Calculated properties

Within DFT (r2SCAN), intermetallic ZrAu₂ (space group I4/mmm) is found to have a formation energy of -0.64 eV atom⁻¹.
In2Ti4N3 (space group P-3m1) was studied in DFT (r2SCAN), where its ρ equals 6.54 g/cm3, its energy above the convex hull of competing phases equals 55 meV atom⁻¹, its cohesive energy equals 5.57 eV atom⁻¹ and its electronic density of states at the Fermi level N(EF) equals 0.44 per eV per atom.
Within optB86b-vdW, NbSeS₂ (space group P2₁/m) is found to have a net magnetic moment μ of 0.00 μ_B/atom.
Hf₂CN (space group P4/mmm) was studied in DFT (r2SCAN), where its net magnetic moment μ equals 0.00 μ_B/atom.
half-Heusler LuPdSb (space group F-43m) was studied in DFT (r2SCAN), where its mean atomic volume equals 22.7 Å³ per atom.
sodium barium platinum antimonide (NaBaPtSb) (space group F4̄3m) was studied in DFT (r2SCAN), where its formation energy equals -0.59 eV atom⁻¹.
lanthanum silver telluride (LaAgTe₂) (space group P3m1) was studied in an optimally tuned hybrid (PBE-based, with a spin-orbit correction), where its calculated direct–fundamental bandgap difference (optimally tuned hybrid functional) equals 0.53 eV.
Within r²SCAN+rVV10, cesium silver zirconium telluride (Cs₂Ag₂ZrTe₄) (space group C222) is found to have a mean atomic volume of 36.2 Å³ per atom. Experimentally, it has a volume of 35.74 Å³/atom (diffraction).